AM05 gives β1-Ni3Si (remark: without LO-TO splitting) an ω_max(Γ) of 328 cm-1.

GGA-PBEsol gives ordered W0.25Mo0.75N (space group Pmm2, No. 25) an average DOS within approximately ±0.4 eV of the Fermi level of 0.536 states/eV per atom and a total energy with respect to the Fmm2-ordered phase of -0.413 meV atom⁻¹.

revTPSS gives TaNbN2 (space group C2) (-2.4% uniaxial strain along [100]) an atomic volume of 10.8 Å^3/atom.

GGA-PBE gives ordered Sn0.5Ge0.5 (space group P63mc, No. 186) a Fermi-level density of states of 0.021 states/eV per atom.

GGA-PBE gives Al1 B1 N1 Sb1 (space group Pmm2, No. 25) (at 12 GPa) an average DOS within approximately ±0.2 eV of the Fermi level of 0.212 states/eV per atom and an average Fermi velocity of 7.822 10⁵ m/s.

GGA-PBEsol gives Hg1 Mg2 S1 Se2 (space group Cmc21, No. 36) a formation energy from the elements of -0.91 eV per atom.

GGA-PBE predicts that B2 ScCu (space group Pm-3m) has an atomic volume of 17.3 Å^3/atom. When ScCu (Pm-3m) is measured, the volume is 17.26 Å³/atom (diffraction).

PET-MAD-S 1.6 (machine-learned potential) predicts that MgO (space group Fm-3m) has a G_VRH of 137.0 GPa, a Young's modulus (Voigt–Reuss–Hill average) of 320.9 GPa, an elastic stiffness c11 of 310.5 GPa, an elastic stiffness c12 of 88.61 GPa and an elastic stiffness c44 of 157.8 GPa. Experimentally, it has a shear modulus of 131 GPa, a Young's modulus of 300 GPa (rock-salt), a C11 of 296 GPa (single crystal, 298 K), a C12 of 95.6 GPa (periclase) and a C44 of 156.13 GPa (single crystal, 298 K).